Benchmark for CaZn2Si2O7·H2O (Aea2)

Volume. In the lab it is 11.27 Å³/atom (293 K, diffraction). Calculations give 11.06 Å³/atom with r2SCAN+rVV10 and 11.18 Å³/atom with r2SCAN meta-GGA.